Formula, Symmetry, Case, Theory, Result, experiment
AcAu2, P6/mmm, -, r2SCAN+rVV10, bulk modulus K 83 GPa, -
monoclinic Ti8Rb5O18, "Pm, #6", -, r²SCAN, theoretical density 4.18 g/cc; formation energy with respect to competing phases 23 meV/atom; cohesive energy Ec 5.98 eV atom⁻¹; electronic density of states at the Fermi level N(EF) 0.15 per eV per atom, -
BaCu2O2, I41/amd, (103) surface, r2SCAN+rVV10, surface energy σ 0.89 J m⁻², -
Li4Ca4Si2S5, R-3m, -, r²SCAN, magnetic moment 0.00 Bohr magnetons per atom, -
orthorhombic NiHf, "Pmma, #51", -, r²SCAN, cell volume per atom 15.9 Å³/atom, -
monoclinic W3TeS5, "Cm, #8", pair: S Te, "a learned potential, in random cells that it relaxed and DFT didn't", "ordering energy ΔE_ord from a machine-learned interatomic potential, in cells optimised with that potential and not with DFT 3 meV/atom", -
rhombohedral VFeO3, "R-3, #148", face: (0 1 2), r2SCAN+U, overpotential for the oxygen evolution reaction (OER) 1.15 V; reaction free energy of the OH* → O* step 2.38 eV; ΔG_OH* 0.55 eV, -
tetragonal PdRhCoFe2, "I4mm, #107", (110) facet, r²SCAN, surface energy σ 2.13 J m⁻², -
Cs2NaYH3F3, R3m, -, r²SCAN, cell volume per atom 19.0 Å³/atom, -
trigonal ZnCd4S5, "P3m1, #156", -, r2SCAN+rVV10, bulk modulus K 65 GPa, -
tetragonal CdAs2, "I4_122, #98", -, HSEsol, E_f -0.13 eV atom⁻¹, formation enthalpy -17.6 kJ/mol (298.15 K)
cubic Ir8Fe4Li3Si, "Pm-3m, #221", (111) facet, r²SCAN, surface energy σ 2.57 J m⁻², -
tetragonal BiSnW12Ta9, "P4/nmm, #129", -, r²SCAN, theoretical density 16.92 g/cc; formation energy with respect to competing phases 42 meV/atom; cohesive energy Ec 7.58 eV atom⁻¹; electronic density of states at the Fermi level N(EF) 0.45 per eV per atom, -
tetragonal W2NdKO8, "I-4, #82", -, r²SCAN, cell volume per atom 14.4 Å³/atom, W2NdKO8 (C2/m): volume 13.91 Å³/atom (diffraction)
BiGaSe3, Ama2, -, vdW-DF3-opt2, calculated band-gap energy 1.08 eV, -
rhombohedral Pt2Ta8C7, "R-3m, #166", -, r²SCAN, cell volume per atom 12.2 Å³/atom, -